Simulation summary

1. GaAl4N5 (gallium aluminum nitride) (R3m): DFT (PBEsol) E_f -1.32 eV per atom
2. ScRhAg2 (I4/mmm): DFT (PBEsol) (remark: without LO-TO splitting) highest phonon wavenumber at q = 0 (without LO–TO splitting) 232 cm^-1
3. MoVS2Se2 (P3m1), 4 GPa: DFT-LDA V/N 16.7 Å3/atom
4. In5AsSb4 (I-4m2): HSE06 hybrid DFT computed lowest direct band-gap energy E_dir 0.178 eV
5. Mg3ZnSn2O8 (magnesium zinc tin oxide) (R-3m): HLE17 electron effective mass m* 0.31 m0
6. CsRbThBaS4 (P2/m): r²SCAN+SOC (remark: doubtful) harmonic mean of the directional hole effective masses 0.926 m0
7. Na2Mg2PSb (P4mm): BLYP E_f -0.66 eV per atom
8. cubic Hf3N4, +1.5% uniaxial strain parallel to [110]: HSE06 hybrid DFT computed VBM–CBM gap 1.92 eV [experimental value: unstrained Hf3N4 (I-43d): band gap 1.8 eV (at an unstated temperature, by x-ray absorption and emission)]
9. Mg4TeSe3 (P63mc): PBEsol+D3 harmonic mean of the directional hole effective masses 0.536 m0
10. PtCoGeSi (Pmn21): DFT (PBEsol) mean density of states in a window of roughly ±0.2 eV centred on E_F 0.215 states/eV per atom, G_H 88.03 GPa, aggregate Young's modulus Y (VRH) 228.1 GPa, polycrystalline Poisson's ratio ν (Hill average) 0.296, longitudinal sound velocity v_l (polycrystalline) 5.339 km/s, shear sound speed (polycrystalline) 2.875 km/s
11. ScAl4N5 (scandium aluminum nitride) (I4/m): HSE06 hybrid DFT ρ 4.166 g/cc, mean NN distance 1.989 Å, lattice parameter along the a axis 6.507 Å, c 4.198 Å, Al-site bond length averaged over the 6 nearest neighbours 2.058 Å
12. CdHgSe2 (cadmium mercury selenide) (Cm), biaxial ε_∥ = -0.75%, (001) plane: Stillinger-Weber (force field) lowest zone-center optical phonon frequency (negative if imaginary) 53.12 cm^-1
13. intermetallic Mn2NiPt9 (P-3m1): v2-sregTM net magnetic moment μ 0.82 μB/atom
14. Mg2SeTe (P4/mmm): N12 electron effective mass m* 0.24 m0
15. Al2S2Se (Immm): r2SCAN meta-GGA (remark: without LO-TO splitting) highest phonon wavenumber at q = 0 (without LO–TO splitting) 393 cm^-1
16. GeO (Pca21): MACE-MPA-0 (machine-learned potential) (remark: doubtful: it includes the strain energy of another functional's geometry) E_f -1.30 eV per atom [experimental value: GeO (phase not stated): formation enthalpy -261.9 kJ/mol (298 K)]